First-principles data

Compound; Symmetry; Case; observed; Theory; Remark; Result
BeCaLi2N2; P-42_1m; -; -; r2SCAN meta-GGA; -; "ρ 2.08 g cm⁻³; cohesive energy Ec 3.95 eV/atom"
Zn3LiKO4; Cm; -; -; a calculation of effective masses (r2SCAN on HSE06's structure, without spin-orbit coupling); -; "average hole effective mass (r2SCAN) 2.05 mₑ; electron DOS mass 0.33 mₑ; m*e along the lightest axis 0.31 mₑ; largest principal value of the conduction-band effective mass tensor 0.38 mₑ; CB to CB+1 separation ΔE at the CBM k-point 4.39 eV; hole density-of-states effective mass 2.77 mₑ"
PtThSb; F-43m; -; -; r2SCAN meta-GGA; -; formation enthalpy -1.10 eV/atom
TiLiAs; Pnma; -; -; r2SCAN meta-GGA; -; magnetic moment 0.00 Bohr magnetons per atom
ZrGeSb; Pnma; -; -; r2SCAN meta-GGA; -; atomic volume 21.4 A^3/atom
TiGa2Sr3O8; Pca2_1; -; -; r2SCAN meta-GGA; -; formation enthalpy -2.89 eV/atom
In3TlSr; I-4m2; -; -; r2SCAN meta-GGA; -; magnetic moment 0.00 Bohr magnetons per atom
TlCsI2; P4/mmm; -; -; r2SCAN+rVV10; -; atomic volume 41.4 A^3/atom
Pt2SrNaH6; P4/mmm; -; -; r2SCAN meta-GGA; -; "phonon-limited resistivity at room temperature along the most conductive direction (r2SCAN) 8.90 μΩ-cm; resistivity ratio of the least conductive to the most conductive direction at the r2SCAN level 1.44; phonon contribution to the resistivity at 77 K (Ziman formula, r2SCAN meta-GGA) 0.36 μΩ-cm; temperature coefficient of resistivity (TCR) due to electron-phonon scattering at room temperature, calculated with r2SCAN 0.623 % per K; r2SCAN Drude scattering time τ at room temperature 8.8 fs; Drude plasma frequency calculated with r2SCAN 7.06 eV"
corundum-type dirhodium trioxide; -; temperature: 300; -; Boltzmann equation in r2SCAN; -; "κl,avg (300 K, phonon BTE, r2SCAN) 66.23 W m-1 K-1; lowest directional κL at room temperature (r2SCAN) 65.70 W m-1 K-1; max-to-min anisotropy ratio of the phonon thermal conductivity at room temperature from r²SCAN BTE calculations 1.02; mean relative phonon linewidth at room temperature (BTE, r2SCAN) 0.4 %; Wigner coherence term as a fraction of the total lattice thermal conductivity at room temperature (r2SCAN, Boltzmann transport) 0.0 %"
LiMgOsH6; P-4m2; -; -; r2SCAN meta-GGA; the magnetic order is undecided; magnetic moment 0.00 Bohr magnetons per atom
Hf2SnN3; R-3m; -; -; r2SCAN+rVV10, from the optical spectrum; -; ωp,intra 4.42 eV
Ru2TcSi2; I4mm; -; -; r2SCAN meta-GGA; -; "α²F-weighted log-average phonon energy from r2SCAN 20.0 meV; London penetration depth λL in the clean limit 53 nm; ξ0 (clean limit, r2SCAN) 80 nm; relative spread of the superconducting gap Δk across the Fermi surface in r2SCAN 85 %; twice the first moment of the Eliashberg function α²F(ω) in r2SCAN 340 meV²"
YSnSbO6; P312; -; -; a calculation of effective masses (r2SCAN on HSE06's structure, without spin-orbit coupling); -; "mean hole effective mass mh* 5.77 mₑ; electron DOS mass 0.40 mₑ; m*e along the lightest axis 0.38 mₑ; largest principal value of the conduction-band effective mass tensor 0.47 mₑ; CB to CB+1 separation ΔE at the CBM k-point 3.19 eV; hole density-of-states effective mass 14.26 mₑ"
SnCaN2; R-3m; -; -; DD-RSH-CAM with spin-orbit coupling; -; computed DD-RSH-CAM minimum direct gap minus fundamental gap 0.09 eV
BaCaPt; Pnma; pH: 7; -; a Pourbaix diagram (r2SCAN, with tabulated energies of ions and oxides); -; "energy above the Pourbaix hull at pH = 7 and E = 1.23 V 4.75 eV/atom; proportion of atoms other than O and H forming aqueous or gaseous species at 1.23 V and pH 7 67 %; volume of O-bearing solid corrosion products normalized to the volume of material consumed (pH 7, 1.23 V) 0.3"
Mo2RbSbO8; C2/c; -; -; r2SCAN+rVV10; -; "ρ 5.34 g cm⁻³; energy relative to competing phases 27 meV atom⁻¹; cohesive energy Ec 5.24 eV/atom"
Ba2BiPaO6; R-3; -; -; r2SCAN, averaged at 300 K; -; mean hole effective mass mh* 1.01 mₑ
dipotassium dimolybdate; P-1; -; -; r2SCAN meta-GGA; -; "ρ 3.61 g cm⁻³; energy relative to competing phases -20 meV atom⁻¹; cohesive energy Ec 5.24 eV/atom"
PtSrGe; Pnma; -; -; r2SCAN meta-GGA; -; magnetic moment 0.00 Bohr magnetons per atom
Te7O12F4; C2/c; -; -; r2SCAN+rVV10; -; atomic volume 15.0 A^3/atom
diantimony tritelluride; R3m; -; Sb2Te3 (rhombohedral, R-3m): formation enthalpy = -56.5 kJ/mol, or -0.117 eV/atom (298 K); rev-vdW-DF2; -; formation enthalpy -0.10 eV/atom
HfRb3SbS2; Cm; -; -; r2SCAN+rVV10; -; atomic volume 34.3 A^3/atom
Mo4NbHf; Cmmm; without spin polarization; -; r2SCAN meta-GGA; -; formation enthalpy -0.11 eV/atom
Sr2AuAs; Fm-3m; -; -; r2SCAN meta-GGA; -; "electronic contribution to the dielectric constant 17.82; lowest Γ-point optical vibrational wavenumber 64 cm^-1; highest Γ-point phonon frequency including LO–TO splitting 159 cm^-1"
BiSrRb; P4/nmm; temperature: 300; -; Boltzmann equation in PET-MAD, on a structure that the potential relaxed and DFT didn't; -; "directionally averaged lattice contribution to the thermal conductivity at room temperature (MLFF + BTE) 0.74 W m-1 K-1; maximum directional lattice thermal conductivity κ_lat at room temperature (BTE with MLIP force constants) 0.88 W m-1 K-1; lowest directional lattice thermal conductivity at room temperature from the Boltzmann transport equation with a machine-learning interatomic potential 0.47 W m-1 K-1; highest-to-lowest directional ratio of lattice thermal conductivity κl at room temperature obtained by solving the BTE with a machine learning potential (MLP) 1.89; isotropic average of κl at room temperature in the absence of isotopic disorder (MLFF-based Boltzmann transport calculation) 0.75 W m-1 K-1; avg. phonon linewidth/frequency (300 K, BTE, ML potential) 4.2 %"
Na6P2O5S3; P1; -; -; r2SCAN+rVV10; -; computed bandgap 4.01 eV
CaZnPb; P63mc; -; -; anisotropic Eliashberg theory in PBEsol; -; Tc obtained by solving the anisotropic Eliashberg equations 0.0 K
Ti12Hg7Sr5O36; Immm; -; -; r2SCAN meta-GGA; -; computed Kane energy at the minimum direct band gap 0.03 eV
Hf3IrAu2Al3; P-62m; -; -; r2SCAN meta-GGA; -; magnetic moment 0.00 Bohr magnetons per atom
KP2N3F2; P321; -; -; r2SCAN meta-GGA; -; magnetic moment 0.00 Bohr magnetons per atom
AlZnSbSe; R3m; -; -; a calculation of effective masses (r2SCAN on HSE06's structure, without spin-orbit coupling); -; "mean hole effective mass mh* 0.41 mₑ; electron DOS mass 0.14 mₑ; m*e along the lightest axis 0.13 mₑ; largest principal value of the conduction-band effective mass tensor 0.16 mₑ; CB to CB+1 separation ΔE at the CBM k-point 2.18 eV; hole density-of-states effective mass 1.01 mₑ"